{"formula": "wurtzite indium nitride", "case": "at 3 GPa", "xc": "GFN1-xTB (tight binding)", "bulk modulus [GPa]": 90, "measured": "InN (wurtzite, P63mc) at ambient pressure: bulk modulus 125 GPa (X-ray diffraction)"}
{"formula": "Hf2Zr3C5", "sg": "R-3m", "xc": "PET-OMat-S (machine-learned potential)", "bulk modulus [GPa]": 225}
{"formula": "CoAu2Ag", "sg": "C2/m, monoclinic", "xc": "PET-OMat-S (machine-learned potential)", "bulk modulus [GPa]": 119}
{"formula": "2H-tungsten ditelluride", "xc": "rev-vdW-DF2", "bulk modulus [GPa]": 40}
{"formula": "HfMoCSi", "sg": "R3m, rhombohedral", "xc": "SevenNet-l3i5 (machine-learned potential)", "bulk modulus [GPa]": 185}
{"formula": "zinc-blende indium antimonide", "xc": "r2SCAN meta-GGA", "bulk modulus [GPa]": 42, "measured": "bulk modulus 47.4 GPa (zincblende)"}
{"formula": "CsKCl2", "sg": "R-3m, rhombohedral", "case": "at 2 GPa", "xc": "DFT (PBE)", "bulk modulus [GPa]": 23}
{"formula": "Cd2ZnSe3", "sg": "I-4m2, tetragonal", "xc": "DFT (PBE)", "bulk modulus [GPa]": 49}
{"formula": "NbWRu2O8", "sg": "P2/m", "xc": "PET-OMat-S (machine-learned potential)", "remark": "doubtful: it relaxed to a cell whose proportions differ from the given one's by over 8%", "bulk modulus [GPa]": 217}
{"formula": "alpha-germanium", "xc": "r2SCAN meta-GGA", "bulk modulus [GPa]": 74, "measured": "bulk modulus 77 GPa (diamond structure, single crystal)"}
{"formula": "Fe9PtNi2", "sg": "P4/mmm, tetragonal", "xc": "EAM (force field)", "remark": "doubtful: it relaxed to a cell whose proportions differ from the given one's by over 8%", "bulk modulus [GPa]": 177}
{"formula": "LiIn2H6", "sg": "P321, trigonal", "xc": "PET-OMat-S (machine-learned potential)", "bulk modulus [GPa]": 30}
{"formula": "lanthanum platinum bismuthide", "sg": "F-43m, cubic", "case": "on the lattice of DyPtBi", "xc": "DFT (PBEsol)", "bulk modulus [GPa]": 133}
{"formula": "chromium nitride", "sg": "I4/mmm, tetragonal", "xc": "DFT (PBE)", "bulk modulus [GPa]": 244, "measured": "CrN (Pnma): bulk modulus 262 GPa (powder, 295 K, synchrotron XRD in a diamond-anvil cell)"}
{"formula": "Fe6CoPt", "sg": "P4/mmm", "xc": "PET-OMat-S (machine-learned potential)", "bulk modulus [GPa]": 166}
{"formula": "Ga4PSb3", "sg": "Pmm2, orthorhombic", "xc": "PET-OMAD-S (machine-learned potential)", "bulk modulus [GPa]": 55}
{"formula": "HfTiB2", "sg": "Pmc2_1, orthorhombic", "xc": "PET-OMat-S (machine-learned potential)", "bulk modulus [GPa]": 192}
{"formula": "Pb2HfTiO6", "sg": "Amm2, orthorhombic", "xc": "MACE-MPA-0 (machine-learned potential)", "bulk modulus [GPa]": 114}
{"formula": "ThNi2", "sg": "Fd-3m, cubic", "xc": "SevenNet-0 (machine-learned potential)", "bulk modulus [GPa]": 126}
{"formula": "MgZnSe2", "sg": "R-3m, rhombohedral", "xc": "PET-MAD-S 1.6 (machine-learned potential)", "remark": "doubtful: the cell is unstable against strain in DFT", "bulk modulus [GPa]": 71}
{"formula": "Sn4Ge3Pb3", "sg": "Imm2, orthorhombic", "xc": "MACE-MPA-0 (machine-learned potential)", "bulk modulus [GPa]": 33}
{"formula": "Sn2TeS", "sg": "P4/mmm, tetragonal", "xc": "r2SCAN meta-GGA", "bulk modulus [GPa]": 49}
{"formula": "gold", "sg": "Fm-3m, cubic", "xc": "PW91", "bulk modulus [GPa]": 144, "measured": "bulk modulus 173.2 GPa (298 K, isothermal)"}
{"formula": "Sn2GeSi", "sg": "P3m1, trigonal", "xc": "DFT-LDA", "bulk modulus [GPa]": 61}